{"formula": "SrPtIn", "sg": "Pnma", "xc": "r2SCAN", "pressure derivative of the highest mode frequency [cm-1/GPa]": 3.7, "−d ln ω_max/d ln V": 1.70, "smallest Gruneisen parameter of phonon modes at 50 cm-1 and above": 1.1, "elastic bulk modulus [GPa]": 70}
{"formula": "Sr3NiIrO6", "sg": "R-3c", "xc": "r2SCAN+U", "pressure derivative of the highest mode frequency [cm-1/GPa]": 4.6, "−d ln ω_max/d ln V": 0.86, "smallest Gruneisen parameter of phonon modes at 50 cm-1 and above": 0.64, "elastic bulk modulus [GPa]": 120}
{"formula": "ordered Fe3Ge0.5Si0.5", "sg": "P4/mmm", "xc": "r2SCAN", "pressure derivative of the highest mode frequency [cm-1/GPa]": 3.3, "−d ln ω_max/d ln V": 1.68, "smallest Gruneisen parameter of phonon modes at 50 cm-1 and above": 1.5, "elastic bulk modulus [GPa]": 173}
{"formula": "hexagonal gallium(III) sulfide", "sg": "P6_1", "xc": "r2SCAN", "pressure derivative of the highest mode frequency [cm-1/GPa]": 3.3, "−d ln ω_max/d ln V": 0.30, "smallest Gruneisen parameter of phonon modes at 50 cm-1 and above": -0.2, "elastic bulk modulus [GPa]": 36, "measured": "Ga2S3 (Cc): bulk modulus = 47 GPa (powder, high-pressure X-ray diffraction)"}
{"formula": "Ta2Ni21B6", "sg": "Fm-3m", "xc": "r2SCAN", "pressure derivative of the highest mode frequency [cm-1/GPa]": 3.9, "−d ln ω_max/d ln V": 1.76, "smallest Gruneisen parameter of phonon modes at 50 cm-1 and above": 1.53, "elastic bulk modulus [GPa]": 261}
{"formula": "LaNiGa2", "sg": "Cmmm", "xc": "r2SCAN", "pressure derivative of the highest mode frequency [cm-1/GPa]": 4.5, "−d ln ω_max/d ln V": 1.68, "smallest Gruneisen parameter of phonon modes at 50 cm-1 and above": 1.1, "elastic bulk modulus [GPa]": 90}
{"formula": "ScInSe2", "sg": "R-3m", "xc": "r2SCAN+rVV10", "pressure derivative of the highest mode frequency [cm-1/GPa]": 5.6, "−d ln ω_max/d ln V": 0.97, "smallest Gruneisen parameter of phonon modes at 50 cm-1 and above": 0.7, "elastic bulk modulus [GPa]": 48}
{"formula": "Sn5S6", "sg": "C2/m", "xc": "r2SCAN+rVV10", "pressure derivative of the highest mode frequency [cm-1/GPa]": 5.7, "−d ln ω_max/d ln V": 1.20, "smallest Gruneisen parameter of phonon modes at 50 cm-1 and above": -0.24, "elastic bulk modulus [GPa]": 46}